Computed values

When zincblende ZnS in #216 (biaxially strained by -1% in the (001) plane) is calculated with PET-OMAD-S (machine-learned potential), the volume is 19.1 A^3/atom. Measurements on unstrained ZnS (F-43m) find a volume of 19.09 Å³/atom (diffraction).
When Cr2Cs4O5 in #15 is calculated with DFT-r2SCAN, the calculated E_CBM − E_VBM over the mesh k-points only (may exceed the true Eg, taken as 0 if below 0.1 eV) is 0.96 eV.
When In3BP4 in #215 is calculated with PET-OMat-S (machine-learned potential), the lowest zone-centre optic mode frequency (negative when imaginary) is 72.51 cm-1.
When wurtzite MgO in P63mc (+2% biaxial strain in the (11-20) plane) is calculated with PET-OMat-S (machine-learned potential), the volume is 12.5 A^3/atom. When unstrained MgO (Fm-3m) is measured, the volume is 9.34 Å³/atom (296 K, diffraction).
When B3ScAl2N6 in #157 is calculated with PET-MAD-S 1.6 (machine-learned potential), the E_f is -1.02 eV/atom.
When SnSi2O6 in #21 is calculated with PET-MAD-S 1.6+D3(BJ) (machine-learned potential) (remark: without LO-TO splitting), the highest Γ-point phonon frequency is 1171 cm-1.
We ran DFT-PBE on SiGeO4 in #119 and found that its ρ_calc is 4.632 g cm⁻³, its ⟨dNN⟩ is 1.809 angstrom, its unit-cell parameter a is 3.637 angstrom, its unit cell dimension c is 8.928 angstrom and its average distance from the Si site to its 6 nearest neighbors is 1.817 angstrom.
When Zn3Cd3Se2Te4 in #156 (under uniaxial strain of +3% in the [1-100] direction, other dimensions fixed) is calculated with DFT-PBE, the energy relative to the unstrained structure is 5.196 meV/atom and the uniaxial normal stress (compression negative) is 1.871 GPa.
When SnSi11 in #21 (biaxially strained by +1.6% in the (001) plane) is calculated with DFT-r2SCAN, the volume is 16.6 A^3/atom.
We ran GLLB-SC on B4N3P in #166 ([1-100]–[11-20] shear strain: +1.5%) and found that its calculated band gap is 4.42 eV.
When Zn4SeTe3 in #160 (uniaxial strain ε = +0.75% along [0001]) is calculated with Stillinger-Weber (force field), the energy relative to the unstrained structure is 0.345 meV/atom and the uniaxial normal stress (compression negative) is 0.567 GPa.
When TiZrPb2O6 in #38 is calculated with PBE+U, the me* is 0.33 m_0.
When Nb2TaCaO6 in #38 is calculated with SevenNet-l3i5 (machine-learned potential), the Voigt–Reuss–Hill shear modulus is 40.50 GPa, the Hill-averaged Young's modulus is 110.5 GPa, the Poisson's ratio νH in the Hill approximation is 0.364, the polycrystalline P-wave velocity is 5.402 km s⁻¹, the speed of sound (shear waves, polycrystal) is 2.498 km s⁻¹ and the ΘD (elastic) is 357.6 K.
We ran PBE+D3(BJ) on GaB3N2P2 in #44 (biaxially strained by -0.8% in the (010) plane) and found that its volume is 14.2 A^3/atom.
We ran DFT-PBE on NiAlRu2 in #10 (at 5 gigapascals) and found that its DOS near EF (about ±0.2 eV) is 1.101 states/eV per atom and its Fermi-surface average of vF is 2.828 10⁵ m/s.
When TlScS2 in #194 (biaxially strained by +2.4% in the (10-10) plane) is calculated with PET-OMat-S (machine-learned potential), the energy relative to the unstrained structure is 8.378 meV/atom and the mean biaxial stress (tension positive) is 2.281 GPa.
We ran DFT-PBEsol on Co2CaGe2 in #139 (same cell size and shape as CaPd2Ge2) and found that its ⟨dNN⟩ is 2.564 angstrom and its average distance from the Co site to its 4 nearest neighbors is 2.380 angstrom.
We ran CHGNet 0.3.0 (machine-learned potential) on Li2NbBiO6 in R3 (+1% biaxial strain in the (0001) plane) and found that its volume is 13.1 A^3/atom.
We ran PBE0@PBE on InAlPAs in Pmm2 (-1.5% biaxial strain in the (001) plane) and found that its calculated smallest valence-to-conduction band gap at the same k-point is 2.304 eV.
We ran EAM (force field) on hcp Ag (hcp (A3) input geometry) and found that its volume is 17.2 A^3/atom. In the lab, it shows a volume of 17.81 Å³/atom (diffraction).
We ran DFT-PBE on AlSc3O6 in #8 (remark: doubtful) and found that its directional harmonic mean hole mass ⟨1/mh*⟩⁻¹ is 2.829 m_0.
We ran DFT (LDA) on CoAg in P63/mmc (on the lattice of CoPd) and found that its DOS near EF (about ±0.2 eV) is 1.191 states/eV per atom, its Fermi-surface average of vF is 2.843 10⁵ m/s, its spin polarisation near the Fermi level is -72.98 % and its largest atomic spin magnetic moment is 1.512 μ_B.
When AlGaN2 in #156 is calculated with DFT-r2SCAN, the directional harmonic mean hole mass ⟨1/mh*⟩⁻¹ is 0.717 m_0.
We ran PBEsol+D3 on AlGaCu2O4 in #164 (remark: without LO-TO splitting) and found that its highest Γ-point phonon frequency is 789 cm-1.